DFT results

* InCl3 [C2/m]: RPBE a-axis length 6.712 angstrom, unit-cell parameter b 11.622 angstrom, lattice parameter c 7.632 angstrom, β 106.19 ° [experiment: a = 6.415, b = 11.09, c = 6.292 Å (229.99 K, X-ray diffraction, on the paper's own axes)]
* LiCrGe2O6 [P21/c]: optB86b-vdW a-axis length 9.613 angstrom, unit-cell parameter b 8.720 angstrom, lattice parameter c 5.338 angstrom, β 103.07 ° [experiment: a = 9.792, b = 8.715, c = 5.335 Å (monoclinic pyroxene, low-temperature, 2 K, neutron powder diffraction, on the paper's own axes)]
* beta-GaS [P63/mmc]: rVV10 a-axis length 3.654 angstrom, lattice parameter c 15.527 angstrom [experiment: a = 3.59, c = 15.44 Å (α, hexagonal)]
* KPb2Cl5 [P21/c]: DFT-PBEsol (remark: it relaxed far from the starting structure) a-axis length 8.773 angstrom, unit-cell parameter b 7.854 angstrom, lattice parameter c 12.451 angstrom, β 89.96 °
* Ba3GeS5 [Pnma]: BEEF-vdW a-axis length 12.235 angstrom, unit-cell parameter b 9.653 angstrom, lattice parameter c 8.795 angstrom [experiment: a = 12.053, b = 9.55, c = 8.598 Å (296 K, diffraction, on the paper's own axes)]
* K2Te [Fm-3m]: DFT-PBE a-axis length 8.232 angstrom [experiment: a = 8.15 Å (fluorite, X-ray diffraction)]
* VOCl [Pmmn]: vdW-DF3-opt2 a-axis length 3.198 angstrom, unit-cell parameter b 3.857 angstrom, lattice parameter c 7.443 angstrom [experiment: a = 3.3, b = 3.78, c = 7.91 Å (diffraction, on the paper's own axes)]
* K2AgVS4 [Fddd]: BLYP a-axis length 5.979 angstrom, unit-cell parameter b 13.627 angstrom, lattice parameter c 23.225 angstrom [experiment: a = 5.807, b = 12.939, c = 22.296 Å (diffraction, on the paper's own axes)]